Simulation summary

Formula	Space group	System	Theory	Remark	Result	lab value
beta-NbNO	-	-1.5% biaxial strain in the (001) plane	GGA-PBEsol	-	a-axis length 4.878 Å; b-axis length 4.941 Å; cell parameter along the c axis 5.218 Å; ρ$_{calc}$ 6.576 g/cm^3; ⟨d$_{NN}$⟩ 1.984 Å; d$_{min}$(Nb–first shell) 1.963 Å	NbNO (P21/c): a = 4.97, b = 5.033, c = 5.193 Å (298 K, X-ray diffraction, on the paper's own axes)
NbTe$_2$	-	freestanding sheet	PET-OMAD-S (machine-learned potential)	without LO-TO splitting	ω$_{max}$(Γ) 254 cm⁻¹	-
Tl3TaSe4	I-43m	-	HSEsol	-	calculated energy band gap 2.88 eV	-
rhombohedral CsPbCl$_3$	R3m	-1% biaxial strain in the (0001) plane	AM05	-	calculated energy band gap 1.94 eV	-